First-principles data

monoclinic Dy₂Si₂O₇ (dysprosium pyrosilicate) in No. 12 by HSE12 -> computed band-gap energy 6.71 eV
C7H3IN4 in P21, at 4.5 GPa by BEEF-vdW -> hole effective mass (harmonic mean over directions) 0.972 mₑ
La4Pd3Rh in Cm, Cm order by mBEEF -> N(E) within ~0.4 eV of E_F 0.664 states/eV per atom
tetragonal F1 Nb1 O3 Rb2 in No. 107 by hybrid DFT (HSE06) -> lattice constant a 3.983 angstrom, lattice parameter c 14.71 angstrom, theoretical density 4.706 g/cm³, ⟨d_NN⟩ 2.220 angstrom
orthorhombic-I zirconium(IV) oxide, (001) in-plane biaxial strain of +1.6%, no out-of-plane cell relaxation by rigid-ion Morse (force field) -> elastic strain energy 11.22 meV atom⁻¹, average in-plane normal stress (+ tensile, − compressive) 9.549 GPa
Pb3O4 in Pbam, -0.5% uniaxial strain along [100] by DFT-PBEsol -> hole effective mass (harmonic mean over directions) 0.417 mₑ, elastic strain energy 0.077 meV atom⁻¹, σ (uniaxial, tension positive) -0.297 GPa
hexagonal Al1 Ce1 Ni1 in No. 189 by DFT-PBEsol (remark: doubtful: the average over energy may be far from the value at the Fermi level itself, and can even change the other way) -> N(E) within ~0.2 eV of E_F 1.183 states/eV per atom
C7H6ClN3O4S2 in P1, +1.5% biaxial strain in the (001) plane, other dimensions held by rVV10 (remark: doubtful) -> hole effective mass (harmonic mean over directions) 5.946 mₑ
monoclinic Hf1 S3 Se1 Sn1 in No. 6 by r2SCAN+D3(BJ) -> Sn-site bond length averaged over the 6 nearest neighbours 2.597 angstrom
chalcopyrite copper aluminium disulphide by mBEEF -> computed direct band gap 2.507 eV; vs experiment: band gap 3.5 eV (optical absorption and thermoreflectance)
Co2Pt5Ni3 in C2/m, -0.8% biaxial strain in the (001) plane by PBEsol+DMFT -> highest long-lived on-site d-electron moment in the paramagnetic (PM) phase 1.328 μ_B, maximum short-time (τ = 0) d-shell moment 1.810 μ_B, quasi-particle mass in units of the bare band mass 2.236
trigonal Cd3 Mg1 Se6 Zn2 in No. 156 by DFT-PBEsol -> electron effective mass 0.09 mₑ